Computed values

CrVO4-type InPO₄ / HSE06 / theoretical Eg 4.5 eV [observed: band gap = 4.5 eV (orthorhombic)]
Ga₃In₇GdCsTe₁₂ [I222] / r2SCAN+rVV10 / enthalpy of formation -0.5 eV/atom
Ni₂SiP [Pnma] / r2SCAN / enthalpy of formation -0.4 eV/atom
GaInPdYb [Pnma] / r2SCAN / theoretical Eg 0.0 eV
CuZnGeO4 [P4122] / r2SCANh / largest site-resolved magnetic moment 0.73 μ_B / volume magnetization μ0M 0.00 T / E(lowest non-FM order) − E(FM) -10 meV per magnetic atom
PtBe₂₄Zn₇Te₃₂ [P4̄2m] / r2SCANh / enthalpy of formation -0.5 eV/atom
TaTiSi₂ [P2₁/m] / PBEsol / mass per unit volume 8.04 g/cm3 / decomposition energy (negative if stable) 55 meV/atom / DOS(EF) 0.52 per eV per atom
Al₂Ga₂Ge₄TeSe₃ [R3m] / HSE06 / theoretical Eg 1.2 eV
Zr4Ni2N [Fd-3m] / r2SCAN / rigidity modulus 75 GPa / Young's modulus (Y) 193 GPa
KGa3O5 [Pna21] / r2SCAN / total magnetic moment per atom 0.0 μB per atom
HfAuGa [F-43m] / PBE0 / total magnetic moment per atom 0.0 μB per atom
ZrRaO₃ [Pm3̄m] / r2SCAN / total magnetic moment per atom 0.0 μB per atom
MoHgTe₂ [P6̄m2] / r2SCAN+rVV10 / theoretical Eg 1.2 eV
NiCoMnGe [P4/nmm] / r2SCAN / total magnetic moment per atom 1.3 μB per atom [observed: NiCoMnGe (alloy, Fm-3m): saturation moment per atom = 1.025 μB (5 K, magnetisation isotherm to 50 kOe)]
AlOsRu₆Zr₆(145̄0) surface [R3̄] / r2SCAN / surface energy 2.4 J/m2
Mg2SnS4 [Pnma] / r2SCAN / total magnetic moment per atom 0.0 μB per atom
PbHg₃Hf₄N₂ [P3̄m1] / r2SCAN / total magnetic moment per atom 0.0 μB per atom
WTa₂CsTeSe₃S₂ [Amm2] / r2SCAN / total magnetic moment per atom 0.0 μB per atom
Rb₃Ba₅TiNb₂VO₁₇ [P1] / r2SCAN / total magnetic moment per atom 0.0 μB per atom
Sr2Mg3Se5 [P2/m] / r2SCAN+rVV10 / mass per unit volume 3.82 g/cm3 / decomposition energy (negative if stable) 78 meV/atom / atomisation energy per atom 4.05 eV/atom
Al₄Ba₃O₉ [P6₃22] / HSE06 / theoretical Eg 5.1 eV
Al₂InSb₃ [P4̄m2] / r2SCAN+rVV10 / rigidity modulus 28 GPa / Young's modulus (Y) 72 GPa
Y4Mg3Si2 [P2/m], (10-2) surface / r2SCAN / surface energy 1.1 J/m2
AlSbO₄ [P2/c], F in an interstitial position / the study of a defect (r2SCAN, against HSE06's band edges) / E_form (mid-gap Fermi level, growth conditions favoring the defect) 4.96 eV / formation energy of interstitial F at mid-gap, referenced to elemental F 2.18 eV